When the Sr2Pd2Sb(110) surface [No. 15] is calculated with DFT-r2SCAN, the work function is 2.01 eV. When the KCu3Sb2(101) surface [No. 12] is calculated with DFT-r2SCAN, the work function is 3.83 eV. We ran DFT (LDA) on the Zr3O(10-10) surface [No. 155] and found that its work function is 3.36 eV. We ran DFT-r2SCAN on the GdNi4B(11-22) surface [No. 191] and found that its work function is 3.93 eV. We ran DFT-r2SCAN on the V5GeSi2(113) surface [No. 69] and found that its work function is 4.51 eV. We ran DFT-r2SCAN on the Ti2NbGe2(111) surface [No. 127] and found that its work function is 4.27 eV. We ran DFT-r2SCAN on the SmNbN2(102) surface [No. 62] and found that its work function is 2.21 eV. When the TaPd2(110) surface [No. 71] is calculated with DFT-r2SCAN, the work function is 4.78 eV. We ran DFT-r2SCAN on the (100) surface of FeGaAl [Pmmm] and found that its work function is 3.96 eV. We ran DFT-r2SCAN on the (110) surface of fcc Y [Fm-3m] and found that its work function is 3.17 eV. Experimentally, Y (P63/mmc) has a work function of 3.1 eV (photoelectric measurement). We ran DFT-r2SCAN on the MnCoAl5(130) surface [No. 63] and found that its work function is 4.20 eV. We ran DFT-r2SCAN on the Hf2Be2Ga(310) surface [No. 127] and found that its work function is 4.24 eV. When the (112) surface of HfPdGa2 [Pnma] is calculated with DFT-r2SCAN, the work function is 4.49 eV. When the Zr5Hg3(001) surface [No. 123] is calculated with DFT-r2SCAN, the work function is 3.71 eV. When the Tm2Ni2In(111) surface [No. 65] (no spin) is calculated with DFT-r2SCAN, the work function is 3.70 eV. We ran DFT-r2SCAN on the Sc2Zn2In(301) surface [No. 127] and found that its work function is 3.68 eV.